First-principles data

Task: estimate the CHGNet 0.3.0 (machine-learned potential) result for antifluorite lithium telluride (at 2 GPa).
Answer: cell volume per atom 21.5 Å³ per atom
As measured, Li2Te (Fm-3m) at ambient pressure has a volume of 22.93 Å³/atom (diffraction).

Q: What does MEAM (force field) give for rock-salt titanium nitride (Fm-3m) (+0.8% biaxial strain in the (111) plane)?
A: The strain energy E_s is 2.315 meV/atom and the mean in-plane stress σ_∥ (positive = tensile) is 4.784 GPa.

Q: What does revPBE give for rubidium hydroxide (Cmcm) (+2% biaxial strain in the (001) plane) (remark: doubtful: it relaxed to a cell whose proportions differ from the given one's by over 8%; without LO-TO splitting)?
A: The top zone-centre optical mode is 3602 cm^-1.

Task: estimate the PBE result for Sc5AlN6 (P31m).
Answer: lowest ω_opt(Γ) (< 0 if imaginary) 208.6 cm^-1

Q: What does PBEsol give for BiNbO4 (Pnna) (+4.5% shear strain between [100] and [010]) (remark: doubtful)?
A: The electron band mass is 0.99 m0.

Q: What does MACE-MPA-0 (machine-learned potential) give for HfSnGe2O8 (I-4)?
A: The single-crystal elastic constant C44 is 47.92 GPa.

Q: What does PBE give for Na3Bi2 (C2/c) (+1.2% uniaxial strain along [100]) (remark: doubtful)?
A: The D(E) averaged from about 0.2 eV below to about 0.2 eV above E_F is 0.296 states/eV per atom.

Q: What does PBE give for tetragonal pentamolybdenum trisilicide (+0.5% biaxial strain in the (001) plane)?
A: The lattice constant a is 9.736 Å, the length of lattice vector c is 4.897 Å, the D_calc is 8.070 g/cm^3, the mean nearest-neighbor separation is 2.525 Å, the shortest bond length from Mo to its first coordination sphere is 2.449 Å and the maximum first-shell Mo–neighbour separation r_max is 3.268 Å.
In experiments on unstrained Mo5Si3 (W5Si3 type, I4/mcm), a = 9.648, c = 4.913 Å. In experiments on unstrained Mo5Si3 (tetragonal T1, I4/mcm), the density is 8.21 g/cm³ (from lattice constants, X-ray).

Task: estimate the LDA result for ordered Ta0.25Nb0.75N (P3m1) (at 9 GPa).
Answer: D(E) averaged from about 0.2 eV below to about 0.2 eV above E_F 0.518 states/eV per atom

Q: What does GW (G0W0@PBE) give for yttrium scandate (P3m1) (at 4.5 GPa)?
A: The computed lowest direct bandgap is 6.018 eV.

Task: estimate the PBE result for ordered WSe0.75Te1.25 (Pm).
Answer: computed E_g 0.89 eV

Task: estimate the MACE-MPA-0 (machine-learned potential) result for CoNiCu (P3m1) (-0.8% uniaxial strain along [11-20]).
Answer: strain energy E_s 0.502 meV/atom and uniaxial stress (+ tensile, − compressive) -1.820 GPa

Task: estimate the PBE result for Cd2SnMgO4 (P4mm) (at 7.5 GPa).
Answer: lattice constant a 3.914 Å, length of lattice vector c 6.976 Å, D_calc 6.710 g/cm^3, mean nearest-neighbor separation 2.118 Å, shortest bond length from Cd to its first coordination sphere 2.296 Å and maximum first-shell Cd–neighbour separation r_max 2.302 Å

Task: estimate the rVV10 result for Sn7Si5 (P3m1) (+2.4% uniaxial strain along [11-20]) (remark: doubtful: the k-mesh, or the interpolation on it, may be too coarse).
Answer: D(E) averaged from about 0.4 eV below to about 0.4 eV above E_F 0.195 states/eV per atom

Task: estimate the RPBE result for Ba2SrHf3O9 (P4/mmm).
Answer: computed lowest direct bandgap 3.914 eV

Q: What does LDA give for AgIn (P4/mmm) (+3.6% biaxial strain in the (001) plane)?
A: The strain perpendicular to the (001) plane is -4.289 %.